Computed values

We ran PBEsol on Li4 S1 Se1 (space group No. 123) and found that its elastic-constant Debye temperature T_D is 461.8 K.

Measurements on YVO4 (I41/amd) find an optical gap of 4.0 eV (absorption edge, approximate). When YVO4 (space group I41/amd) is calculated with HSE06, the calculated electronic band gap is 4.45 eV.

We ran r²SCAN on cadmium lead selenide (Cd₅PbSe₆) (space group No. 12) and found that its average electron effective mass is 0.22 m_e.

When TaTiN2 (space group Cmc21) (on the lattice of TaWN2) is calculated with r²SCAN, the average DOS within approximately ±0.2 eV of the Fermi level is 0.641 states/eV per atom.

When BaIn₃Bi intermetallic (space group No. 42) is calculated with LDA, the calculated electronic band gap is 0.00 eV.

We ran SCAN on SrMgPt2Sn (space group I-4m2) and found that its average DOS within approximately ±0.2 eV of the Fermi level is 0.433 states/eV per atom.

When Bi2 O1 S2 (space group No. 72) is calculated with PBEsol, the average volume per atom is 21.2 Å3/atom.

When LaCeIr₂Ga₆ intermetallic (space group No. 38) is calculated with PBEsol, the average DOS within approximately ±0.4 eV of the Fermi level is 1.228 states/eV per atom and the ΔH_mix relative to LaIrGa₃ (I4mm) and CeIrGa₃ (I4mm) is 5.420 meV per atom.

We ran PBEsol on scandium aluminum nitride (Sc₂AlN₃) (space group No. 139) (+0.75% uniaxial strain along [001]) and found that its strain energy per atom is 0.566 meV per atom and its axial stress under uniaxial loading (tensile positive) is 2.457 GPa.

When ruthenium germanide (RuGe₂) (space group No. 12) is calculated with r2SCAN+rVV10, the E_form is -0.25 eV/atom.

We ran HSE06+D3(BJ) on H1 Rh1 Te2 (space group No. 31) and found that its calculated electronic band gap is 0.00 eV.

We ran PBEsol on calcium indium antimonide (CaIn₄Sb₂) (space group No. 12) and found that its average DOS within approximately ±0.4 eV of the Fermi level is 0.476 states/eV per atom and its frequency of the highest optical mode at Γ in the computed cell is 177.5 cm⁻¹.

We ran rVV10 on tin platinum molybdenum sulfide (SnPtMo₂S₈) (space group No. 187) and found that its calculated density is 5.258 g/cm^3, its average nearest-neighbor distance ⟨d_NN⟩ is 2.498 angstrom, its a is 3.386 angstrom, its unit cell dimension c is 24.24 angstrom and its ⟨d⟩ from the Sn site to its 6 NNs is 2.570 angstrom.

We ran PET-OMAD-S (machine-learned potential) on NbIr₃ intermetallic (space group No. 221) (+1% uniaxial strain along [111]) and found that its min. optical phonon freq. at Γ (imag. as negative) is 133.9 cm⁻¹.

When NbNi2Cu (space group I4/mmm) is calculated with MACE-MPA-0 (machine-learned potential), the C44 is 145.4 GPa, the isotropic Poisson ratio (VRH) is 0.298, the longitudinal wave speed c_L in a polycrystal is 6.190 km s⁻¹, the S-wave velocity of the polycrystalline material is 3.321 km s⁻¹ and the elastic-constant Debye temperature T_D is 471.8 K.

When Ge (Fd-3m) at ambient pressure is measured, the volume is 22.64 Å³/atom (298 K, diffraction). We ran r²SCAN on Ge (at 2 GPa) and found that its average volume per atom is 22.2 Å3/atom.

We ran r²SCAN on Ba1 Cl1 K1 Se1 (space group No. 123) (remark: without LO-TO splitting) and found that its highest optical phonon frequency at Γ is 157 cm⁻¹.

We ran LDA on Mo2SSe2Te (space group Pm) (+2% biaxial strain in the (001) plane) and found that its average volume per atom is 20.4 Å3/atom.

We ran r²SCAN on lanthanum bismuth oxide (LaBiO₄) (space group No. 15) and found that its min. optical phonon freq. at Γ (imag. as negative) is 92.54 cm⁻¹, its directionally averaged lattice thermal conductivity κ_L at 300 K is 4.533 W/mK and its orientation-averaged phonon thermal conductivity at 300 K for isotopically pure material is 4.534 W/mK.

When Ac1 Cl1 S1 (space group No. 216) (-0.5% biaxial strain in the (111) plane) is calculated with HSE12, the average volume per atom is 28.8 Å3/atom.

When C1 Si3 Ti4 (space group No. 221) is calculated with HSE06, the E_form is -0.33 eV/atom.

We ran r²SCAN on tungsten arsenide (WAs₂) (space group No. 12) and found that its average volume per atom is 17.0 Å3/atom.

When chromium telluride (CrTe₂) (space group No. 205) is calculated with LDA (remark: doubtful: it includes the strain energy of another functional's geometry), the E_form is 0.06 eV/atom.

When MgTiO3 (geikielite (hexagonal), R-3) is measured, the refractive index is 2.19 (mean index). When magnesium titanium oxide (MgTiO₃) (space group No. 63) is calculated with PBEsol, the min. optical phonon freq. at Γ (imag. as negative) is -81.27 cm⁻¹, the one-third of the trace of the high-frequency dielectric tensor is 5.752 and the orientationally averaged refractive index in the long-wavelength limit is 2.398.